## tetragonal intermetallic ZrV5Cr2 [I4/mmm, #139]
r²SCAN results
volume: 13.7 Å³/atom

## monoclinic InAl3STe5 [Cm, #8], under 1.5 GPa pressure
rVV10 results
volume: 29.3 Å³/atom

## Co4Ga3Al [R-3m], at 3 GPa
HSE results
volume: 11.2 Å³/atom

## rhombohedral tungsten boride (WB2) [R-3m, #166]
r²SCAN results
volume: 9.1 Å³/atom
observed: WB2 (P6/mmm): volume = 8.03 Å³/atom (diffraction)

## cubic potassium zirconium tantalum oxide (K2ZrTaO6) [Fm-3m, #225]
HSE results
volume: 13.6 Å³/atom

## triclinic C12H16Cl2AuN4O2 [P-1, #2], under 8 GPa pressure
rVV10 results
volume: 7.9 Å³/atom

## rhombohedral intermetallic CuInSn [R-3m, #166]
PET-OMat-S (machine-learned potential) results
volume: 22.9 Å³/atom

## hexagonal Mn4GaC2As [P-6m2, #187], under 3 GPa pressure
GGA-PBEsol results
volume: 10.6 Å³/atom

## M'-YTaO4 [P2/c]
BEEF-vdW results
volume: 12.7 Å³/atom
observed: volume = 12.22 Å³/atom (diffraction)

## tetragonal Cd2TeSO8 [P-4m2, #115]
r²SCAN results
volume: 27.2 Å³/atom

## trigonal Al5InP2As4 [P3m1, #156]
HSE results
volume: 22.9 Å³/atom

## cubic barium bismuth oxide (BaBiO3) [Pm-3m, #221]
LAK results
volume: 17.2 Å³/atom
observed: BaBiO3 (C2/m): volume = 16.51 Å³/atom (diffraction)

## trigonal silver copper bromide (AgCuBr6) [P312, #149]
GGA-PBEsol results
volume: 24.1 Å³/atom

## La2Ni2O5 [Pbam]
MACE-MPA-0 (machine-learned potential) results
volume: 13.0 Å³/atom

## hexagonal magnesium niobium oxide (Mg4Nb2O9) [P63/m, #176]
SevenNet-l3i5 (machine-learned potential) results
volume: 11.5 Å³/atom
observed: Mg4Nb2O9 (P-3c1): volume = 10.79 Å³/atom (diffraction)

## YPtAu4 [F-43m]
SevenNet-l3i5 (machine-learned potential) results
volume: 19.7 Å³/atom

## Ti3Cu [Pm-3m]
EAM (force field) results
volume: 16.4 Å³/atom
observed: Ti3Cu (P4/mmm): volume = 15.53 Å³/atom (diffraction)

## Pb5SSeTe3 [R3m]
GGA-PBEsol results
volume: 39.7 Å³/atom

## orthorhombic intermetallic Eu2Pd2Al [Fdd2, #43]
PET-OMat-S (machine-learned potential) results
volume: 23.3 Å³/atom

## monoclinic intermetallic Ag7Au [C2/m, #12]
EAM (force field) results
volume: 17.0 Å³/atom

## orthorhombic intermetallic YPd [Pnma, #62]
rVV10 results
volume: 22.8 Å³/atom

## orthorhombic barium palladium sulfide (BaPdS2) [Cmcm, #63], (001) in-plane biaxial strain of -3%
optB88-vdW results
volume: 24.9 Å³/atom

## orthorhombic calcium iodide (CaI2) [Pnma, #62]
GGA-PBEsol results
volume: 40.2 Å³/atom

## Ca2Rh3Pt [R-3m]
PET-OMat-S (machine-learned potential) results
volume: 18.2 Å³/atom

## CsScS2 [P63/mmc], at 1.5 GPa
HSE results
volume: 25.1 Å³/atom

## monoclinic calcium niobium sulfide (CaNb2S6) [C2/m, #12]
GGA-PBEsol results
volume: 23.7 Å³/atom

## monoclinic intermetallic Pd6Ni2AgSn3 [C2/m, #12]
SG4 results
volume: 15.2 Å³/atom

## monoclinic strontium magnesium tin nitride (SrMg3SnN4) [Cm, #8]
LAK results
volume: 14.3 Å³/atom

## trigonal manganese carbide (Mn6C) [P-31m, #162]
MS-PBEl results
volume: 9.8 Å³/atom

## Ti3RuCoCu [I4/mmm], I4/mmm order with 80% unlike pairs
MACE-MPA-0 (machine-learned potential) results
volume: 14.3 Å³/atom

## tetragonal neodymium iron cobalt oxide (Nd2FeCoO6) [P4/mmm, #123], under 10 GPa pressure
PET-OMat-S (machine-learned potential) results
volume: 10.5 Å³/atom

## hexagonal intermetallic PuGa2 [P6/mmm, #191], (11-20) in-plane biaxial strain of +0.75%
GGA-PBEsol results
volume: 19.3 Å³/atom